First-principles data

[GGA-PBEsol] ZnWO4, sheet: conduction band minimum below the vacuum level = 4.1 eV
[GGA-PBE] Al₂GaN₂P (space group No. 4) (remark: doubtful): hole effective mass mh* harmonically averaged over directions = 0.486 m_e
[r²SCAN] ZnSiN₂ (space group No. 160), under an applied pressure of 10 GPa (remark: doubtful): effective mass of electrons = 0.28 m_e
[GGA-PBE] NiLiO₆Cl (space group No. 149): lowest ω_opt(Γ) (< 0 if imaginary) = 158.0 cm⁻¹
[LDA] Cd₃CSe (space group No. 47): computed band gap = 0.0 eV
[HSE06@PBE] Zn₂PBr, two-dimensional crystal, uniaxial strain of -1.5% parallel to the shortest primitive vector: computed Eg^dir = 1.147 eV
[GGA-PBEsol] Hf2Mo3N5 (space group I4/mmm): E_form = -1.0 eV per atom
[MACE-MPA-0 (machine-learned potential)] Ti₂Zr₃HfN₆ (space group No. 38), +3% (001) biaxial strain, out-of-plane dimension fixed: strain energy Es = 36.76 meV atom⁻¹, half-trace of the in-plane stress tensor (compression negative) = 15.80 GPa
[GGA-PBE] WN₂ (space group No. 187), uniaxially strained by -1% along [11̄00] (remark: without LO-TO splitting): highest phonon wavenumber at q = 0 (without LO–TO splitting) = 1061 cm⁻¹
[MACE-MPA-0 (machine-learned potential)] Ni₉PtFe₂ (space group No. 123), (001) in-plane biaxial strain of +3%: atomic volume = 12 A^3/atom
[GGA-PBEsol] CoF3 (space group R-3c): near-Fermi-level density of states (DOS, window half-width ≈ 0.2 eV) = 1.108 states/eV per atom, electron spin polarization in an energy window around EF = -63.98 %, maximum local spin moment = 2.258 μ_B; vs experiment: ordered moment 4.4 μB (for Co, 4.2 K)
[r2SCAN+rVV10] NiWO4 (space group P2/c) (remark: not the ground state): maximum local spin moment = 1.646 μ_B; vs experiment: ordered moment 2.25 μB (for Ni, by neutron diffraction, on a single crystal)
[r²SCAN] fcc Cu: near-Fermi-level density of states (DOS, window half-width ≈ 0.2 eV) = 0.276 states/eV per atom, average Fermi velocity = 11.77 10⁵ m/s
[SevenNet-0 (machine-learned potential)] PtCo₃SiGe (space group No. 6): bulk modulus K = 184 GPa
[r²SCAN] Ge2C3 (space group R-3m): atomic volume = 11 A^3/atom
[LDA] MnCdS₂ (space group No. 160) (remark: not the ground state; doubtful: the gap is so narrow that the bands may be inverted): hole effective mass mh* harmonically averaged over directions = 0.177 m_e
[GGA-PBEsol] karrooite (Ti₂MgO₅) (space group No. 63), under an applied pressure of 5 GPa: lattice parameter a = 3.706 Å, b-axis length = 9.623 Å, unit-cell edge length c = 9.868 Å, ρ_calc = 3.775 g/cm^3, mean NN distance = 1.875 Å; vs experiment: Ti2MgO5 (Cmcm): a = 3.739, b = 9.719, c = 10.016 Å (powder XRD, on the paper's own axes); Ti2MgO5 (Cmcm) at ambient pressure: density 3.66 g/cm³ (theoretical full density)
[PBE+D3(BJ)] WMoTe4 (space group P21/m), +1.2% uniaxial strain along [100] (remark: doubtful: the average over energy may be far from the value at the Fermi level itself, and can even change the other way): near-Fermi-level density of states (DOS, window half-width ≈ 0.4 eV) = 0.352 states/eV per atom
[PBE+D3(BJ)] PtTaSe₄ (space group No. 15), +1.5% axial strain along [010] at fixed cross-section: mean NN distance = 2.513 Å, shortest Se–neighbor distance in the first coordination shell = 2.498 Å, longest Se bond length in the first coordination shell = 2.672 Å
[EAM (force field)] Al₃CuAg (space group No. 8) (remark: doubtful: it relaxed to a cell whose proportions differ from the given one's by over 8%): atomic volume = 16 A^3/atom
[PBE+D3(BJ)] Bi₇Br₃ (space group No. 12), fixed Sb₇Br₃ cell: mean NN distance = 3.015 Å, mean distance d_avg of the 6 nearest atoms from the Bi site = 3.098 Å
[GGA-PBE] SnGeN2 (space group Ima2), +3% biaxial strain in the (010) plane, other dimensions held: hole effective mass mh* harmonically averaged over directions = 0.728 m_e, strain energy Es = 18.78 meV atom⁻¹, half-trace of the in-plane stress tensor (compression negative) = 6.752 GPa
[GW (G₀W₀@PBE)] matlockite (PbFCl): computed Eg^dir = 5.396 eV; vs experiment: band gap 5.2 eV (single crystal, reflection spectroscopy)
[GGA-PBEsol] ZrSrO₃ (space group No. 221), fixed SrTiO₃ cell: mean NN distance = 2.111 Å, mean distance d_avg of the 6 nearest atoms from the Zr site = 1.949 Å